{"formula": "Cu2SiS3", "sg": "Cmc21", "case": "(110) surface, 5.4 Å film", "measured": "bulk Cu2SiS3 (Cc): band gap 2.56 eV (powder)", "xc": "HSE", "theoretical bandgap energy [eV]": 2.13}
{"formula": "(110) BaInMgSr surface", "sg": "F4̄3m, #216", "case": "8.8 Å film", "xc": "HSE", "theoretical bandgap energy [eV]": 0.00}
{"formula": "(010) SbSc₃Se₂ surface", "sg": "C2/c, #15", "case": "5.9 Å film", "xc": "HSE", "theoretical bandgap energy [eV]": 0.00}
{"formula": "Ir₃Ni", "sg": "Fmmm, #69", "xc": "r²SCAN", "theoretical bandgap energy [eV]": 0.00}